DFT results

Formula & Symmetry & System & Method & Remark & V/N [Å³/atom] & experiment \\
\hline
In$_3$Ni$_4$Si$_3$ & Pm, No. 6 & - & SevenNet-0 (machine-learned potential) & doubtful: it relaxed to a cell whose proportions differ from the given one's by over 8% & 15.9 & - \\
Zn4SSe2Te & P3m1 & - & SevenNet-0 (machine-learned potential) & - & 24.2 & - \\
AgLiO$_6$Ta$_2$ & R3, No. 146 & - & DFT (PBE) & - & 11.8 & - \\
Si3P4 & P63 & - & DFT (PBE) & - & 21.7 & - \\
GeSb$_4$SnTe$_8$ & C2/m, No. 12 & biaxially strained by +2% in the (100) plane & rev-vdW-DF2 & - & 32.4 & - \\
tetragonal γ-AlLiO$_2$ & - & biaxially strained by +0.5% in the (001) plane & rigid-ion Morse (force field) & - & 10.1 & unstrained AlLiO2 (P41212): volume = 10.52 Å³/atom (diffraction) \\
Se$_2$W & P4$_2$/mnm, No. 136 & - & DFT (PBEsol) & - & 20.9 & Se2W (P63/mmc): volume = 20.26 Å³/atom (diffraction) \\
Mo$_3$O$_{12}$W & Pm, No. 6 & - & rev-vdW-DF2 & - & 12.7 & - \\
CoInO$_3$ & R32, No. 155 & external pressure of 4 GPa & DFT (PBEsol) & - & 10.3 & - \\
M'-LuTaO4 & P2/c & +2% biaxial strain in the (001) plane & PET-OMat-S (machine-learned potential) & doubtful: this method may have relaxed the cell to another structure than the given one & 12.9 & unstrained LuTaO4 (P2/c): volume = 11.92 Å³/atom (diffraction) \\
GaB5N3Sb3 & P-6m2 & - & rev-vdW-DF2 & - & 15.5 & - \\
NaCl-type LaO & - & - & DFT (PBEsol) & - & 16.6 & - \\
Mo$_6$TaTi & P4/mmm, No. 123 & uniaxial strain ∥ [100]: +2% & EAM (force field) & - & 16.2 & - \\
As$_2$In$_3$P & I$\bar{4}$m2, No. 119 & - & DFT (PBEsol) & - & 27.1 & - \\
AuGaHf & P$\bar{6}$m2, No. 187 & biaxially strained by +1.5% in the (0001) plane & DFT (PBE) & - & 18.6 & - \\
GeHf$_2$O$_8$Sn & Immm, No. 71 & external pressure of 5 GPa & DFT (PBEsol) & - & 11.4 & - \\